formula; symmetry; system; method; calculated smallest direct gap [eV]; lab value
H3LiMg; R3c; -; r2SCAN+D3(BJ); 5.052; -
CdF6RhTl; P312; -; SCAN; 2.692; -
In2O3; Pbcn; uniaxial strain ∥ [010]: -0.75%; HSE06 hybrid DFT; 2.522; unstrained In2O3 (cubic, Ia-3): band gap 2.8 eV
Ga3In2Sb5; R3m; -; HSE06 hybrid DFT; 0.180; Ga0.6In0.4Sb (alloy, F-43m): band gap 0.4 eV (polycrystal, 300 K, electrical and optical)
CdO4S; Cmcm; using the MgSO4 cell parameters; HSE06 hybrid DFT; 6.477; -
BiK2S3SeY; Pm; using the YTl2BiSeS3 cell parameters; M11; 7.311; -
In5Sb3Te3; Pmm2; -; HSE06 hybrid DFT; 0.643; -
Al6AsP2Sb3; P3m1; (11-20)-plane biaxial strain: -1.5%; r2SCAN+D3(BJ); 0.525; -
GaS4SrTl; P4/nbm; -; r2SCAN0; 3.861; -
AsOYZn; P4/nmm; using the YZnPO cell parameters; HSE06 hybrid DFT; 1.887; unstrained AsOYZn (P4/nmm): band gap 1.9 eV (optical)
Al2As2GaP; P3m1; -; r2SCAN meta-GGA; 1.868; -
27R-CSi; R3m; (0001)-plane biaxial strain: +1.6%; HSEsol; 4.107; unstrained CSi (3C, F-43m): smallest direct gap 6.0 eV (298 K)